* Bi2LaO4Br (space group P4/mmm, #123): CAM-B3LYP cell volume per atom 18.9 Å^3/atom
* C40 chromium disilicide: HSE06 cell volume per atom 11.4 Å^3/atom; vs lab value: volume = 12.02 Å³/atom (diffraction)
* strontium aluminum niobate (Sr2AlNbO6) (space group Fm-3m, #225): MS-B86bl cell volume per atom 12.1 Å^3/atom
* CdSiF6 (space group R-3, #148): r2SCAN cell volume per atom 12.3 Å^3/atom
* Al3Rh2Mn (space group P4/mmm, #123), +1% biaxial strain in the (110) plane: MACE-MPA-0 (machine-learned potential) cell volume per atom 13.5 Å^3/atom
* Ga2In3P2Sb3 (space group C2, #5), -1.6% biaxial strain in the (010) plane: r2SCAN cell volume per atom 28.1 Å^3/atom
* RhTa (space group P4/nmm, #129): r2SCAN cell volume per atom 16.0 Å^3/atom
* PbHf3 (space group Cmcm, #63): HSE06 cell volume per atom 22.2 Å^3/atom